Calculated properties

formula  symmetry  system  measured  theory  calculated max. energy gap near EF [eV]  calculated HOMO-LUMO gap [eV]  net μ_spin per cell [μ_B]  largest local magnetic moment (spin contribution) [μ_B]
Cd7PbS8  Amm2, no. 38  neutral vacancy on the Cd sublattice (site 3 of 4), 32-atom supercell  -  hybrid DFT (HSE06)  0.831  0.227  0.000  0.000
NbSrNO2  P4mm, no. 99  C on the N site, substituted fraction x = 1/8  undoped NbSrNO2 (alloy, I4/mcm): band gap = 1.9 eV (optical absorption edge)  hybrid DFT (HSE06)  1.337  1.337  1  0.502